According to MACE-MPA-0 (machine-learned potential), SiGeO$_{4}$ (Cmmm) has an incompressibility of 246 GPa.
At the PET-OMAD-S (machine-learned potential) level, Ga2PSb (P-4m2) (on the lattice of Ga2AsSb) shows a C44 of 40.68 GPa, a Poisson's ratio (Voigt–Reuss–Hill average) of 0.200, an isotropic aggregate V$_{P}$ of 4.328 km/s, a v$_{t}$ (polycrystal) of 2.650 km/s and a θ$_{D}$^el of 295.7 K.
According to GGA-PBE, phi-AgIn$_{2}$ (-0.8% biaxial strain in the (001) plane) has a volume of 23.2 Å^3/atom. Experiment gives unstrained AgIn2 (I4/mcm) a volume of 22.17 Å³/atom (diffraction).
At the PBE0 level, Hg2SSe (P-4m2) (remark: doubtful: the run may have ended in a false, metastable or unconverged electronic or spin state) shows a calculated energy gap of 0.00 eV.
According to PET-OMat-S (machine-learned potential), ZnPtF$_{6}$ (R$\bar{3}$) has a volume of 13.2 Å^3/atom. As measured, it has a volume of 12.37 Å³/atom (diffraction).
At the SCAN level, Pd$_{4}$Al$_{3}$Si (R3) (remark: doubtful: it includes the strain energy of another functional's geometry) shows an E$_{form}$ of -0.96 eV per atom.
According to GGA-PBEsol, BiVTe$_{4}$ (P2/m) (-3.6% biaxial strain in the (001) plane, other dimensions held) has a net spin moment of 0.14 μB per atom.
According to vdW-DF-C09, LiMo3S6 (P-3m1) has a volume of 16.1 Å^3/atom.
At the PBE+U level, half-Heusler LuNiBi (remark: doubtful) shows a G$_{VRH}$ of 49.70 GPa, a Young's modulus (Voigt–Reuss–Hill average) of 124.4 GPa, a C11 of 163.3 GPa, a C12 of 43.52 GPa, a C44 of 43.87 GPa and a Poisson's ratio (Voigt–Reuss–Hill average) of 0.252.
At the GGA-PBEsol level, CdZnGe4O10 (Amm2) (-2.4% biaxial strain in the (001) plane) shows an electron effective mass m* of 0.22 m_e.
According to GFN1-xTB (tight binding), Al5PAs4 (R3m) has a C44 of 25.33 GPa, a Poisson's ratio (Voigt–Reuss–Hill average) of 0.310, a Vickers hardness predicted by an empirical model of 4.454 GPa, an isotropic aggregate V$_{P}$ of 5.473 km/s, a v$_{t}$ (polycrystal) of 2.869 km/s and a θ$_{D}$^el of 343.2 K.
According to MACE-MPA-0 (machine-learned potential), Cs$_{2}$ZnSeSO$_{6}$ (R$\bar{3}$m) (R-3m order with 0% unlike pairs) has a volume of 18.3 Å^3/atom.
According to GGA-PBEsol, TiNiSi$_{2}$ (Pmn2$_{1}$) (+0.8% biaxial strain in the (001) plane) has an average DOS within approximately ±0.2 eV of the Fermi level of 0.375 states/eV per atom, a strain energy per atom of 1.541 meV atom⁻¹ and an average in-plane stress (σ$_{xx}$ + σ$_{yy}$)/2 (tensile > 0) of 2.583 GPa.
At the rev-vdW-DF2 level, Sn$_{2}$CdO$_{3}$ (P4/nmm) shows a mass density of 5.763 g/cm3, a mean nearest-neighbour distance of 2.246 angstrom, an a-axis length of 4.009 angstrom, a c-axis lattice parameter of 14.26 angstrom and a ⟨d⟩ from the Cd site to its 4 NNs of 2.185 angstrom.
According to vdW-DF-C09, InGaO$_{3}$ (Pm$\bar{3}$m) (remark: doubtful) has an average DOS within approximately ±0.2 eV of the Fermi level of 0.363 states/eV per atom.
At the GGA-PBEsol level, a free-standing 2D crystal of GeSe shows an orientationally averaged effective hole mass (harmonic average) of 0.114 m_e.
At the PBE+D3(BJ) level, SnMgSeTe (R3m) shows a mass density of 4.483 g/cm3, a mean nearest-neighbour distance of 2.737 angstrom, an a-axis length of 4.339 angstrom, a c-axis lattice parameter of 23.83 angstrom and a ⟨d⟩ from the Mg site to its 4 NNs of 2.736 angstrom.
According to GGA-PBE, Cs$_{6}$OBr$_{4}$ (R$\bar{3}$c) (-0.8% biaxial strain in the (0001) plane) has an a-axis length of 13.89 angstrom, a c-axis lattice parameter of 17.69 angstrom, a mass density of 3.817 g/cm3, a mean nearest-neighbour distance of 3.186 angstrom, a shortest Cs nearest-neighbour distance of 2.900 angstrom and a d$_{max}$ from Cs to its first coordination shell of 2.900 angstrom.
According to WC, NaLiNb$_{2}$O$_{6}$ (R3) (+3% uniaxial strain along [0001]) has an orientationally averaged effective hole mass (harmonic average) of 2.846 m_e.
According to PW91, Ir$_{2}$Ni$_{2}$GeSi$_{3}$ (Pm) has an average DOS within approximately ±0.2 eV of the Fermi level of 0.322 states/eV per atom.
According to GGA-PBEsol, Ga$_{3}$Al$_{2}$N$_{3}$Sb$_{2}$ (R3m) has an E$_{form}$ of -0.34 eV per atom.
According to bond-order (force field), GaAs has an incompressibility of 75 GPa. Experimentally, it has a bulk modulus of 78.4 GPa (zincblende).
At the CHGNet 0.3.0 (machine-learned potential) level, TiO$_{2}$ (P6$_{2}$22) (remark: without LO-TO splitting) shows a highest phonon wavenumber at q = 0 (without LO–TO splitting) of 908 cm-1. Experiment gives TiO2 (rutile, P42/mnm) a highest zone-centre phonon of 826 cm⁻¹ (B2g, highest Raman-active mode).
At the GGA-PBE level, HfTi2SiO8 (Pmmm) (remark: doubtful: it includes the strain energy of another functional's geometry) shows an E$_{form}$ of -2.92 eV per atom.